DFT results

rigid-ion Morse (force field) run on Ba2Al2O5 (P4/mmm), at 20 GPa finished: bulk modulus K = 214 GPa
PBEsol run on Cd2SeTe (R3m, No. 160), with the lattice vectors of Hg2SeTe finished: bulk modulus K = 42 GPa
r2SCAN run on Pb4GeTe5 (R-3m, No. 166) finished: bulk modulus K = 44 GPa
r2SCAN run on TaP (Fm-3m) finished: bulk modulus K = 194 GPa; vs measured: TaP (I41md): bulk modulus = 225 GPa (synchrotron XRD in a diamond anvil cell)
PBEsol run on MgZrZn (P4/nmm) finished: bulk modulus K = 70 GPa
r2SCAN run on MgAl2P2 (P63/mmc), on the lattice of MgIn2P2 finished: bulk modulus K = 38 GPa
r2SCAN run on L10 NbIr finished: bulk modulus K = 277 GPa; vs measured: bulk modulus = 301 GPa (CuAu type)
PET-OMat-S (machine-learned potential) run on V2FeIr3 (Cmmm) finished: bulk modulus K = 224 GPa